DFT results

formula  symmetry  case  functional  remark  result  expt.
Si<sub>4</sub>H  -  free-standing 2D crystal, Cl substituted for the outermost H atoms  PBEsol  -  ionization potential 5.62 eV  -
BaPbNb2O6  P4/mmm  -  RPBE  -  calculated band gap E<sub>g</sub> 0.00 eV  -
CsAsF6  R-3  (11-20) surface, 11.1 Å film  HSE06@PBE  -  calculated minimum direct band gap 8.193 eV  -
TiSiC<sub>2</sub>  P6<sub>3</sub>mc  -  MACE-MPA-0 (machine-learned potential)  -  cell volume per atom 11.6 Å^3/atom  -
TiPN<sub>3</sub>  Amm2  Sb substituting for Ti (Sb<sub>Ti</sub>), 1 out of 6  PBEsol  -  calculated widest band gap in the vicinity of the Fermi level 0.617 eV; calculated energy gap between occupied and unoccupied states 0.000 eV  -
YTh  P4/mmm  -  PET-MAD-S 1.6 (machine-learned potential)  -  bulk modulus B 33 GPa  -
CaMgSiCO6  R3  -  revTPSS  doubtful: it includes the strain energy of another functional's geometry  mixing energy relative to CaMgC<sub>2</sub>O<sub>6</sub> and CaMgSi<sub>2</sub>O<sub>6</sub> in the R-3 structure 135.1 meV per atom  -
rhombohedral Sb  R-3m  (11-20)-oriented surface, t<sub>film</sub> = 6.6 Å  PET-MAD-S 1.6 (machine-learned potential)  -  surface energy γ 0.62 J/m2  -
LaIrNiAs2  P4/nmm  (100) surface, 6.5 Å film  r2SCAN  -  work function Φ 3.98 eV  -
ordered Ge<sub>0.4</sub>Si<sub>0.6</sub>  P-1  neutral Cu in an interstitial position (Cu<sub>i</sub>), supercell size: 30 atoms, chemical potential limit: Ge-rich  SevenNet-0 (machine-learned potential)  -  ΔE<sub>f</sub> 0.72 eV  -
ZrRuO<sub>4</sub>  I4<sub>1</sub>md  -  PBEsol  -  ΔE<sub>f</sub> -2.21 eV per atom  -
Sc<sub>2</sub>MnSe<sub>4</sub>  I4<sub>1</sub>/amd  -  LDA  -  maximum spin magnetic moment on a single atom 4.321 μB  Sc2MnSe4 (Fd-3m): ordered moment 3.57 μB (for Mn, 1.25 K, neutron powder diffraction)
ordered Sn<sub>0.1</sub>Ge<sub>0.9</sub>  Cm  -  PBEsol  doubtful: it relaxed to a cell whose proportions differ from the given one's by over 8%  DOS near E<sub>F</sub> (about ±0.4 eV) 0.062 states/eV per atom  -
3R-NbS2  R3m  sheet, 1 layer  r²SCAN+rVV10  -  work function Φ 6.20 eV  -
BaAg<sub>2</sub>TiS<sub>4</sub>  I222  (010)-oriented surface, t<sub>film</sub> = 10.5 Å  LDA  -  surface energy γ 0.36 J/m2  -
BiSb<sub>3</sub>SeTe<sub>5</sub>  R3m  P substituting for Se (P<sub>Se</sub>), 1 out of 4  PBE+D3(BJ)  -  substitutional energy 1.03 eV  -
MoSTe  Cm  free-standing 2D crystal, 1L  HSE06@PBE  -  calculated minimum direct band gap 1.751 eV  -
Al6P4SbAs  Cm  -  PBEsol  -  cell volume per atom 22.1 Å^3/atom  -
wurtzite MgS  P63mc  -  PBE  -  cell volume per atom 23.0 Å^3/atom  MgS (Fm-3m): volume 17.61 Å³/atom (diffraction)
ordered Mg<sub>0.75</sub>Cd<sub>0.25</sub>  P6<sub>3</sub>/mmc  (10-11)-oriented surface, t<sub>film</sub> = 14.9 Å  PBE  -  DOS near E<sub>F</sub> (about ±0.2 eV) 0.378 states/eV per atom  -
YAlO3  R32  neutral Y vacancy, 40-atom cell  r²SCAN+D3(BJ)-ATM  -  net spin magnetic moment per cell 3 μB; maximum spin magnetic moment on a single atom 0.466 μB  -
ordered Si<sub>0.5</sub>Ge<sub>0.5</sub>  Ama2  (010)-oriented surface, H-passivated thin film, t = 11.1 Å  HSE06@PBE  -  ionization potential 5.09 eV  -
PdAl  -  (001) film, about 7 Å thick, with Pt for the outermost Al  WC  -  calculated band gap E<sub>g</sub> 0.00 eV  -
ordered GeTe<sub>0.5</sub>Se<sub>0.5</sub>  Pmc2<sub>1</sub>  free-standing 2D crystal, 2 monolayers  vdW-DF-cx  doubtful: the cells may differ in a second way, such as a distortion that only some of them made, so their differences needn't come from the stated change  EA 3.72 eV  -